First-principles data

zinc-blende gallium bismide by PBEsol+D3 → Poisson's ratio (Hill average) 0.294, longitudinal speed of sound in a polycrystal 3.179 km/s, transverse speed of sound in a polycrystal 1.718 km/s, elastic Debye temperature 181.6 K
Ga₂BAs₃ (P3m1), pressure: 0.5 GPa by r²SCAN → volume 19.6 Å³/atom
ScGaGeO (R-3m) by MACE-MPA-0 (machine-learned potential) (remark: doubtful: it relaxed to a cell whose proportions differ from the given one's by over 8%) → volume 16.7 Å³/atom
TaSnSeTe₃ (P3m1) by r²SCAN (remark: doubtful: it includes the strain energy of another functional's geometry) → energy of formation -0.17 eV/atom
CuPt-ordered In2PAs (R3m) by revTPSS → energy of formation -0.16 eV/atom
NbRuMn₂O₆ (R3) by GGA-PBEsol (remark: not the ground state) → density of states within about 0.2 eV of the Fermi level 0.368 states/eV per atom, spin polarisation near the Fermi level 99.80 %, largest spin moment on one atom 4.245 μB
Ti₂ZrBa₃O₉ (Cmm2) by rVV10 → volume 14.0 Å³/atom
HgCoAsBr (P3m1) by GGA-PBE → density 7.338 g/cm³, mean distance to the nearest neighbour 2.393 Å, lattice constant a 3.630 Å, lattice constant c 8.217 Å, mean distance from the Co site to its 4 nearest neighbours 2.277 Å
BeTeO₄ (I4̄), +1.8% shear deformation between [100] and [001] by GGA-PBEsol → energy relative to the unstrained cell 0.239 meV/atom, shear stress 0.307 GPa
germanium by GGA-PBE → shear modulus (Hill average) 43.82 GPa, Young's modulus (Hill average) 105.9 GPa, energy relative to the lonsdaleite structure -16.42 meV/atom, Poisson's ratio (Hill average) 0.209, Vickers hardness (empirical estimate) 6.616 GPa, longitudinal speed of sound in a polycrystal 4.866 km/s; vs lab value: shear modulus 54.5 GPa (isotropic aggregate from single-crystal elastic data), Young's modulus 131.6 GPa (isotropic aggregate from single-crystal data), Poisson's ratio 0.28, Knoop hardness 750 kgf/mm² (25 g load, orientation-dependent), longitudinal speed of sound 5.295 km/s (cubic, 0 K)
PbSiGe2 (P3m1) by TPSS → calculated band gap 0.00 eV
copper dioxide (Fd3̄m), biaxially strained by +2% in the (001) plane, cell otherwise fixed by SevenNet-l3i5 (machine-learned potential) → energy relative to the unstrained cell 4.094 meV/atom, mean in-plane stress, positive in tension 2.750 GPa
AlGaAsSb (Pmm2) by PET-MAD-S 1.6 (machine-learned potential) → energy of formation -0.35 eV/atom
yttrium orthoborate (R3̄c) by SevenNet-0 (machine-learned potential) → lowest optical phonon at the zone centre (negative if imaginary) -740.2 cm⁻¹
dipotassium disulfide (P6₃/mmc) by GGA-PBEsol → static permittivity 6.8
SrCo2O3 (Cmmm), +0.8% biaxial strain in the (010) plane by GGA-PBE → density of states within about 0.2 eV of the Fermi level 0.884 states/eV per atom, spin polarisation near the Fermi level -71.09 %, largest spin moment on one atom 1.526 μB, energy relative to the unstrained cell 0.553 meV/atom, mean in-plane stress, positive in tension 1.214 GPa
inverse perovskite PbCa₃O, uniaxially strained by +2% along [110] by LDA → calculated band gap 0.00 eV
8H-zinc monosulfide, under uniaxial strain of +4.5% in the [0001] direction, other dimensions fixed by r²SCAN → lowest optical phonon at the zone centre (negative if imaginary) 33.92 cm⁻¹, mean electronic relative permittivity 5.447, long-wavelength refractive index (mean over directions) 2.334; vs lab value: unstrained ZnS (phase not stated): electronic permittivity 5.2, refractive index 2.3 (at 1000 nm)
rhombohedral potassium metaniobate (R3m) by GGA-PBEsol → volume 12.8 Å³/atom; vs lab value: KNbO3 (P4mm): volume 12.98 Å³/atom (diffraction)
shandite-type Ni3Sn2S2 (R-3m), at 20 GPa by GGA-PBE → density of states within about 0.2 eV of the Fermi level 0.436 states/eV per atom
GaInSb₂ (P3m1), uniaxially strained by -1% along [112̄0] by GGA-PBEsol → volume 31.4 Å³/atom
ZnCd₃SeTe₃ (R3m), pressure: 0.5 GPa by r²SCAN → mean electron mass 0.10 m_e
CeNO₄ (Cmcm) by GGA-PBE → energy of formation -1.62 eV/atom
NbTaO₄ (P4̄2₁m) by CHGNet 0.3.0 (machine-learned potential) → volume 12.2 Å³/atom